Simulation summary

CoAg2Cu in Ama2, -2% strain applied along the [010] axis / GGA-PBE / magnetic moment 0.37 μB/atom
half-Heusler HoPtBi / WC / magnetic moment 1.26 μB/atom
Co2Cu2InGa in P-6m2 / GGA-PBE / magnetic moment 0.34 μB/atom
Mn2Ni2Ir2O9 in P-3c1 / PBE+U / magnetic moment 0.67 μB/atom
CoRu3GeSi3 in Pm / GGA-PBEsol / magnetic moment 0.05 μB/atom
FeCoNi2 in Pmma, +1.6% biaxial strain in the (001) plane / GGA-PBE / magnetic moment 1.38 μB/atom
VSnS4 in P2/m / HSEsol (remark: not the ground state) / magnetic moment 0.00 μB/atom
Fe2PBi in P-6m2 / GGA-PBEsol / magnetic moment 0.53 μB/atom
YTiO3 in R3c / LDA / magnetic moment 0.19 μB/atom [observed: YTiO3 (orthorhombic GdFeO3-type perovskite, Pnma): saturation moment per atom = 0.16 μB (single crystal, magnetometry)]
CrCl3 (chromic chloride), nanosheet / revTPSS / magnetic moment 0.00 μB/atom
MgNiO2 in C2/m / r2SCAN+rVV10 / magnetic moment 0.50 μB/atom
Co3C in Pnma, -1.2% uniaxial strain along [100] / GGA-PBEsol / magnetic moment 0.70 μB/atom
Fe3Ni4 in C2/m, -1% (100) biaxial strain / WC / magnetic moment 1.50 μB/atom
MnFeTe2 in P-3m1, +1% [0001] uniaxial strain, lateral dimensions fixed / GGA-PBE / magnetic moment 1.25 μB/atom
Ti2Ag in P63/mmc, on the lattice of Ti2Ga / PW91 / magnetic moment 0.51 μB/atom
Na4FeGaO5 in Cmcm / r²SCAN / magnetic moment 0.00 μB/atom
BiMn2ScO6 in R3 / LDA / magnetic moment 0.80 μB/atom
CoMoSi4 in Cmmm / GGA-PBE / magnetic moment 0.16 μB/atom
pyrochlore Y2Mn2O7, antiferromagnetic order between adjacent (001) planes / GGA-PBEsol / magnetic moment 0.00 μB/atom [observed: Y2Mn2O7 (Fd-3m): saturation moment per atom = 0.4818 μB (powder, 5 K, magnetization versus field)]
CuFeOTe in P4/nmm, biaxially strained by +2.4% in the (001) plane, cell otherwise fixed / rev-vdW-DF2 / magnetic moment 0.94 μB/atom
CdMn2Te3 in P3m1 / GGA-PBEsol / magnetic moment 0.00 μB/atom
Ni2GaSn3 in Fd-3m / GGA-PBE / magnetic moment 0.00 μB/atom
SrCaHfMnO6 in Pmmm / GGA-PBE / magnetic moment 0.30 μB/atom
FeSi in Fm-3m / GGA-PBEsol (remark: not the ground state) / magnetic moment 0.59 μB/atom [observed: FeSi (phase not stated): saturation moment per atom = 0.1 μB (5 K, disordered alloy, per Fe atom, magnetisation measurements)]
PdFe in Pm-3m / LDA (remark: not the ground state) / magnetic moment 1.65 μB/atom [observed: Fe0.5Pd0.5 (alloy, Fm-3m): saturation moment per atom = 1.586 μB]
BVSe4 in Cmmm, at 15 GPa / GGA-PBEsol / magnetic moment 0.06 μB/atom
KEuAu2Al2 in Cm / PBEsol+U / magnetic moment 1.19 μB/atom
EuGeN2 in P3m1, +1.2% strain applied along the [1-100] axis / GGA-PBEsol / magnetic moment 1.67 μB/atom
Mn2AlO4 in Imma / SCAN / magnetic moment 0.00 μB/atom
TiVO4 in Pmc21 / HSE03 / magnetic moment 0.17 μB/atom
Mn3Nb4O13 in Cm / PBE+U / magnetic moment 0.25 μB/atom
LiFeZr2O6 in Pmm2, external pressure of 8 GPa / r²SCAN / magnetic moment 0.50 μB/atom